With r2SCAN+rVV10, we obtain for hexagonal Zr2GeTe (P6_3/mmc, No. 194) a volume of 23 Å³ per atom.
Calculations on monoclinic Hg2CdSe3 (Cc, No. 9) with r2SCAN+rVV10 yield a volume of 29 Å³ per atom.
Experimentally, Sr2TaN3 (C2/c) has a volume of 17.68 Å³/atom (diffraction). Calculations on Sr2TaN3 (C2/c) with r²SCAN yield a volume of 18 Å³ per atom.
Calculations on Cu3In3O8 (P-1) with r2SCAN+rVV10 yield a volume of 12 Å³ per atom.
Calculations on hexagonal LiBC (P6_3/mmc, No. 194) with r2SCAN+rVV10 yield a volume of 8 Å³ per atom.
Calculations on tetragonal Pu2AlSi2 (P4/mbm, No. 127) with r²SCAN yield a volume of 20 Å³ per atom.
When SrFe2As2 (I4/mmm) is measured, the volume is 19.04 Å³/atom (diffraction). With r²SCAN, we obtain for tetragonal SrFe2As2 (I4/mmm, No. 139) a volume of 20 Å³ per atom.
In the lab, Na3BiO4 (P2/c) shows a volume of 13.08 Å³/atom (diffraction). With HSE06, we obtain for Na3BiO4 (P2/c) a volume of 13 Å³ per atom.
With r2SCAN+rVV10, we obtain for orthorhombic SrGa4Se7 (Pmn2_1, No. 31) a volume of 26 Å³ per atom.
Calculations on rhombohedral Ca3N2 (R-3c, No. 167) with rev-vdW-DF2 yield a volume of 18 Å³ per atom.
Measurements on CuI (F-43m) find a volume of 29.08 Å³/atom (diffraction). With r2SCAN+rVV10, we obtain for γ-CuI (F-43m) a volume of 27 Å³ per atom.
Calculations on triclinic CaTa4VO12 (P1, No. 1) with r2SCAN+U yield a volume of 13 Å³ per atom.
Calculations on hexagonal Pr3Co13B2 (P6/mmm, No. 191) with r²SCAN yield a volume of 13 Å³ per atom.
With r²SCAN, we obtain for hexagonal Ni6ZnSb (P-6m2, No. 187) a volume of 12 Å³ per atom.
With rev-vdW-DF2, we obtain for tetragonal Bi2OSe2 (P4/nmm, No. 129) a volume of 24 Å³ per atom.
Calculations on tetragonal Sc2CoCuSn2 (P-4m2, No. 115) with r²SCAN yield a volume of 20 Å³ per atom.
As measured, LaGaBi2 (P6/mmm) has a volume of 29.10 Å³/atom (295 K, diffraction). With r²SCAN, we obtain for LaGaBi2 (P6/mmm) a volume of 30 Å³ per atom.
Calculations on tetragonal PdCrSbO6 (P4_2nm, No. 102) with r2SCAN+U yield a volume of 11 Å³ per atom.
Calculations on triclinic PrP3O9·5H2O (P-1, No. 2) with r2SCAN+rVV10 yield a volume of 10 Å³ per atom.
In experiments on YHg3 (P63/mmc), the volume is 22.56 Å³/atom (diffraction). Calculations on YHg3 (P63/mmc) with r²SCAN yield a volume of 23 Å³ per atom.
With r²SCAN, we obtain for hexagonal Na2MgTl (P6_3/mmc, No. 194) a volume of 29 Å³ per atom.
With r²SCAN, we obtain for HfAu2Zn (Fm-3m) a volume of 17 Å³ per atom.
Experimentally, YPb2 (Cmcm) has a volume of 27.77 Å³/atom (diffraction). Calculations on orthorhombic YPb2 (Cmcm, No. 63) with r²SCAN yield a volume of 29 Å³ per atom.
Calculations on orthorhombic LuNiAl2 (Cmcm, No. 63) with r²SCAN yield a volume of 17 Å³ per atom.